DFT results

We ran r²SCAN on LaAgSn [P63mc] and found that its V/N is 26.8 A^3/atom.

We ran r²SCAN on ZrTcSi [P-62m, #189] and found that its V/N is 16.0 A^3/atom.

We ran r²SCAN on NaCu2VS4 [P-42m] and found that its V/N is 24.6 A^3/atom.

When Cu2ZrSeS2 [Pmma] is calculated with HSE06, the V/N is 19.2 A^3/atom.

When HfPdAu2 [Pmmn] is calculated with r²SCAN, the V/N is 17.2 A^3/atom.

When La2SiO4Te [Pbcm, #57] is calculated with r²SCAN, the V/N is 16.9 A^3/atom.

We ran r2SCAN+rVV10 on niobium oxytrifluoride [Cm, #8] and found that its V/N is 12.8 A^3/atom.

When Ca5Ru2Ge [I4/mcm] is calculated with r²SCAN, the V/N is 26.4 A^3/atom.

We ran r²SCAN on Ba2ThMn2As4 [C2/m, #12] and found that its V/N is 27.5 A^3/atom.

When ilmenite-type lithium metaarsenate [R-3, #148] is calculated with r²SCAN, the V/N is 9.5 A^3/atom. When it is measured, the volume is 9.48 Å³/atom (diffraction).

When Rb2(N3)(OCN) [Fmm2, #42] is calculated with r2SCAN+rVV10, the V/N is 17.8 A^3/atom.

We ran r²SCAN on HfGeS [P4/nmm, #129] and found that its V/N is 17.4 A^3/atom. Measurements on HfGeS (P4/nmm) find a volume of 17.25 Å³/atom (diffraction).

We ran r²SCAN on TaCdPbSb [P4/nmm, #129] and found that its V/N is 23.9 A^3/atom.

We ran r²SCAN on ScIr2Si2 [I4/mmm, #139] and found that its V/N is 15.6 A^3/atom.

When Bi2SnSe4 [P3m1, #156] is calculated with r2SCAN+rVV10, the V/N is 29.4 A^3/atom.

When ThRhH6 [F-43m, #216] is calculated with r²SCAN, the V/N is 10.7 A^3/atom.

When LaBi3S6 [P21/m] is calculated with r2SCAN+rVV10, the V/N is 25.1 A^3/atom.

When Cs2TiN2 [Ibam, #72] is calculated with r²SCAN, the V/N is 25.3 A^3/atom.

We ran r²SCAN on Si3P2 [C2/m] and found that its V/N is 22.8 A^3/atom.

When Ca2Pd2In [C2/c, #15] is calculated with r²SCAN, the V/N is 23.0 A^3/atom.

We ran r²SCAN on LiNi4Sn5 [P-6m2, #187] and found that its V/N is 17.9 A^3/atom.

We ran r²SCAN on BaNi2P2 [I4/mmm, #139] and found that its V/N is 18.3 A^3/atom.

When molybdenum dibromide dioxide [Cc, #9] is calculated with optB86b-vdW, the V/N is 22.5 A^3/atom.

We ran r2SCAN+rVV10 on YHI [R-3m, #166] and found that its V/N is 23.2 A^3/atom.